optB88-vdW run on TaAs2 [P6_422] finished: average volume per atom = 17.4 A^3/atom
PBEsol run on Cs4BeSb2 [R-3m] finished: m_e* = 0.29 mₑ
HSE06 run on Pb3Hf2SnO9 [P3m1] finished: calculated band gap E_g = 4.21 eV
HSE06 run on MgZr3N [Pmmm], uniaxial strain ε = -3.6% along [100] finished: calculated band gap E_g = 0.00 eV
PBEsol run on CaO2 [C2/c] finished: shear modulus (VRH average) = 46.77 GPa, polycrystalline Young's modulus (Hill) = 121.1 GPa, highest zone-center phonon frequency of the computed cell = 886.2 cm⁻¹, polycrystalline Poisson's ratio ν (Hill average) = 0.295, polycrystalline longitudinal sound velocity = 7.088 km/s, transverse sound velocity v_t of the polycrystalline aggregate = 3.822 km/s
rMS-RPBEl run on MoAs [P-6m2], uniaxial strain ε = -3% along [0001] finished: average volume per atom = 15.9 A^3/atom
rVV10 run on HfTi2S5Se [P3m1] finished: lowest optical phonon frequency at Γ (imaginary shown as negative) = 23.11 cm⁻¹
rVV10 run on rock-salt ZnTe [Fm-3m] (remark: without LO-TO splitting) finished: top zone-centre optical mode = 47 cm⁻¹ [measured: ZnTe (zinc blende, F-43m): highest zone-centre phonon = 177 cm⁻¹ (single crystal, 300 K, off-resonance Raman)]
r2SCAN run on KVBr6 [C2/m] (remark: doubtful) finished: m_e* = 2.08 mₑ
rVV10 run on MgYAl4 [Immm] (remark: doubtful: it includes the strain energy of another functional's geometry) finished: formation energy = -0.26 eV per atom
PET-OMat-S (machine-learned potential) run on Co2Si [P63/mmc] finished: lowest optical phonon frequency at Γ (imaginary shown as negative) = -32.96 cm⁻¹
HSE06 run on Pd2InGa [P4/mmm] finished: average volume per atom = 16.0 A^3/atom
PBEsol+SOC run on CrIn4 [Im-3m] finished: density of electronic states g(E) within roughly 0.2 eV on either side of the Fermi level = 0.195 states/eV per atom
PBEsol+DMFT run on ScIrNiIn [F-43m] finished: maximum dynamically screened moment of a d shell in the paramagnetic state = 0.131 μB, largest instantaneous d-shell magnetic moment = 0.998 μB, quasiparticle mass enhancement 1/Z = 1.229
rev-vdW-DF2 run on ZrMnCoGe [F-43m], +3% biaxial strain in the (001) plane finished: lowest optical phonon frequency at Γ (imaginary shown as negative) = 165.9 cm⁻¹
r2SCAN run on MgCu2SiS2TeSe [P1] finished: ⟨ε_∞⟩ = 7.137, mean long-wavelength refractive index = 2.671